DFT results

Task: estimate the r2SCAN+D3(BJ) result for the (11-20) surface of InAlPSb (R3m) (8.5 Å film).
Answer: ionization potential 5.3 eV

Task: estimate the PBE+D3(BJ) result for the (110) surface plane of cubic AlN (F-43m) (13.8 Å thick film).
Answer: ionization potential 5.5 eV
In the lab, AlN (P63mc) shows an ionisation energy of 9.5 eV (air-exposed epitaxial film, unchanged after sputter and anneal, synchrotron ARUPS).

Q: What does WC give for the (110) surface of zinc-blende GaP (F-43m) (9.7 Å film)?
A: The ionization potential is 5.3 eV.
Experimentally, it has an ionisation energy of 6.01 eV ((110) face).

Task: estimate the PBE result for the (11-20) surface plane of trigonal ordered Ge₀.₂₅Si₀.₇₅ (P3m1) (H-terminated 3.9 Å slab).
Answer: ionization potential 5.6 eV

Q: What does LDA give for the (100) surface of Ga3Al2P2As3 (Imm2) (6.0 Å film)?
A: The ionization potential is 5.4 eV.

Q: What does LDA give for a two-dimensional structure of tetragonal MgPbO₂ (P4mm) (4 ML) (remark: doubtful)?
A: The ionization potential is 4.3 eV.

Task: estimate the r²SCAN result for a two-dimensional structure of hexagonal InTe (P6₃/mmc) (1L).
Answer: ionization potential 5.7 eV

Q: What does HSE06@PBE give for the (100) surface plane of tetragonal KMgBi (P4/nmm) (7.3 Å thick film)?
A: The ionization potential is 3.9 eV.

Q: What does r²SCAN give for the (100) surface plane of tetragonal AgO₄I (I-42m) (13.0 Å thick film)?
A: The ionization potential is 6.9 eV.

Q: What does r²SCAN give for the (010) surface of Al4PAsSb2 (Cm) (6.2 Å film)?
A: The ionization potential is 5.3 eV.

Task: estimate the HSE06@PBE result for the (110) surface of diamond cubic Si (Fd-3m) (7.7 Å film, hydrogen-capped).
Answer: ionization potential 5.1 eV

Task: estimate the r²SCAN result for the (010) surface plane of monoclinic BaPI (Cc) (5.1 Å thick film) (remark: doubtful: the cells may differ in a second way, such as a distortion that only some of them made, so their differences needn't come from the stated change).
Answer: ionization potential 4.0 eV

Task: estimate the PBE+D3 result for the (100) surface plane of orthorhombic Ga₃PAs₂ (Imm2) (4.0 Å thick film).
Answer: ionization potential 5.4 eV

Q: What does PBE0@PBE give for the (010) surface of Pb5S4Se (C2/m) (4.3 Å film)?
A: The ionization potential is 5.7 eV.

Q: What does PBE+D3 give for a two-dimensional structure of rhombohedral Bi₂Te₃ (R-3m) (1L)?
A: The ionization potential is 5.2 eV.
In experiments on Bi2Te3 (R-3m), the ionisation energy is 5.3 eV (photoemission threshold).

Q: What does PBE+D4 give for a sheet of BiSbSeTe2 (R3m) (1 layer) (remark: doubtful)?
A: The ionization potential is 5.1 eV.

Q: What does WC give for a two-dimensional structure of monoclinic AlNbN₂Br₂ (Pm) (1L)?
A: The ionization potential is 5.6 eV.

Q: What does PBE give for the (010) surface plane of monoclinic Cs₆InAs₃ (P2₁/m) (9.7 Å thick film)?
A: The ionization potential is 1.9 eV.

Task: estimate the PBE+D3(BJ) result for a two-dimensional structure of monoclinic ordered W₀.₅Mo₀.₅S₂ (Cm) (1L).
Answer: ionization potential 5.8 eV

Task: estimate the HSE06 result for a two-dimensional structure of GaGeTe.
Answer: ionization potential 5.3 eV

Task: estimate the HSE06@PBE result for the (11-20) surface plane of CuPt-ordered In₀.₅Ga₀.₅P (R3m) (8.0 Å thick film).
Answer: ionization potential 5.7 eV

Q: What does PBE give for the (010) surface plane of monoclinic ScIn₂AlN₄ (Cm) (5.1 Å thick film)?
A: The ionization potential is 4.8 eV.

Task: estimate the HSE06@PBE result for the (10-10) surface of Mg2SnS3 (P-3m1) (6.6 Å film).
Answer: ionization potential 6.2 eV

Task: estimate the HSE06@PBE result for the (110) surface of chalcopyrite MgSiP2 (I-42d) (12.2 Å film).
Answer: ionization potential 5.9 eV

Task: estimate the PBE result for the (0001) surface of β-Ge3N4 (P63/m) (4.6 Å film).
Answer: ionization potential 6.0 eV

Task: estimate the LDA result for the (0001) surface plane of alpha-quartz SiO₂ (P3₂21) (9.1 Å thick film).
Answer: ionization potential 8.6 eV
As measured, SiO2 (amorphous) has an ionisation energy of 9.4 eV.

Task: estimate the HSE06@PBE result for a two-dimensional structure of monoclinic ordered Sb₂Se₀.₅Te₂.₅ (C2/m) (1L).
Answer: ionization potential 5.1 eV

Task: estimate the PBE result for the (100) surface plane of orthorhombic ordered Sn₀.₅Si₀.₅O₂ (Pmn2₁) (9.0 Å thick film).
Answer: ionization potential 6.3 eV

Q: What does LDA give for the (11-20) surface plane of trigonal ordered ZnSe₀.₅Te₀.₅ (P3m1) (8.4 Å thick film)?
A: The ionization potential is 5.7 eV.

Q: What does HSE06 give for a two-dimensional structure of SnSb₂Te₄?
A: The ionization potential is 5.0 eV.

Q: What does r²SCAN give for the (11-20) surface plane of trigonal Sn₂GeSTe₂ (P3m1) (8.4 Å thick film)?
A: The ionization potential is 4.7 eV.

Q: What does LDA give for a two-dimensional structure of ordered GeTe₀.₆₂₅Se₀.₃₇₅?
A: The ionization potential is 4.3 eV.